First-principles data

BeGeN2 (space group No. 122), +1.6% biaxial strain in the (100) plane, other dimensions held by TM => theoretical energy band gap 3.06 eV; vs experimental value: unstrained BeGeN2 (Pmc21): band gap 4.9 eV (powder, diffuse reflectance)
WRuIrCo (space group Pmmm) by SevenNet-0 (machine-learned potential) => bulk modulus 282 GPa
tantalum disulfide (space group No. 166), -2.4% uniaxial strain along [1-100] by HSE06+D3(BJ) => theoretical energy band gap 0.00 eV
L12 trinickel silicide by DFT (PBEsol) (remark: doubtful) => electron-phonon coupling constant λ 0.108, electronic mean free path at T = 300 K 10.91 nm
RbRuO3 (space group No. 166) by r2SCAN meta-GGA => E_f -1.33 eV atom⁻¹
RbCsGaF5 (space group Pmmm) by DD-RSH-CAM => theoretical minimum direct band gap 12.53 eV
Cd3AsBr2Cl (space group No. 6), on the lattice of Cd3SbBr2Cl by DFT (PBEsol) => lowest zone-centre optic mode frequency (negative when imaginary) 30.69 cm-1
GaAlBP3 (space group No. 156), +0.75% biaxial strain in the (0001) plane by evGW0@r2SCAN => theoretical energy band gap 1.93 eV
SbAsO4 (space group No. 88) by r2SCAN meta-GGA => theoretical energy band gap 2.68 eV
KCuC2 (space group No. 12) by DFT (PBEsol) (remark: doubtful: it relaxed to a cell whose proportions differ from the given one's by over 8%) => mean atomic volume 21.9 A^3/atom; vs experimental value: KCuC2 (P42/mmc): volume 22.92 Å³/atom (diffraction)
Ba2RuZnN (space group No. 123) by SevenNet-l3i5 (machine-learned potential) (remark: doubtful: it relaxed to a cell whose proportions differ from the given one's by over 8%) => G_VRH 21.05 GPa, Young's modulus (Voigt–Reuss–Hill average) 55.81 GPa, single-crystal elastic constant C11 66.76 GPa, single-crystal elastic constant C12 14.69 GPa, single-crystal elastic constant C13 34.09 GPa, single-crystal elastic constant C33 294.8 GPa
epsilon-Ag3Sn, +2% biaxial strain in the (001) plane by SCAN+rVV10 (remark: doubtful) => strain energy 6.119 meV/atom
Au2Ca2BiSb (space group No. 115) by vdW-DF-cx => mean atomic volume 26.6 A^3/atom
zinc-blende gallium antimonide (space group No. 216), at 4.5 GPa by DFT (PBEsol) (remark: without LO-TO splitting) => ω_max(Γ) 243 cm-1; vs experimental value: GaSb (zinc blende, F-43m) at ambient pressure: highest zone-centre phonon 225.6 cm⁻¹ (Raman scattering)
PtFe2Pd (space group No. 123) by HSE06 hybrid DFT => theoretical energy band gap 0.00 eV
RhSn2 (space group No. 225) by r2SCAN meta-GGA => E_f -0.41 eV atom⁻¹
Hf2ZrS2Se4 (space group No. 12) by rev-vdW-DF2 => theoretical energy band gap 0.49 eV
LuTl2InCl6 (space group No. 146) by HSE06 hybrid DFT => bulk modulus 15 GPa
sodium hexafluorotantalate (space group No. 225) by PBEsol+D3(BJ)-ATM (remark: without LO-TO splitting) => ω_max(Γ) 697 cm-1
BeZnSn2As4 (space group No. 121) by PET-OMAD-S (machine-learned potential) (remark: without LO-TO splitting) => ω_max(Γ) 496 cm-1
Pt4Pd6LiNi (space group No. 139) by MACE-MPA-0 (machine-learned potential) => bulk modulus 168 GPa
ZrPt5As (space group P4/mmm) by r2SCAN meta-GGA => basal-plane resistivity due to electron-phonon scattering at 300 K 48.80 micro-ohm cm, phonon-limited resistivity along the c axis at 300 K 75.28 micro-ohm cm, electron-phonon coupling constant λ 0.365, electronic mean free path at T = 300 K 5.883 nm
ZnCuP2O7 (space group No. 1) by DFT (PBEsol) => E_f -1.82 eV atom⁻¹
ordered In0.5Al0.25Ga0.25Se (space group No. 1) by r2SCAN meta-GGA (remark: without LO-TO splitting) => ω_max(Γ) 382 cm-1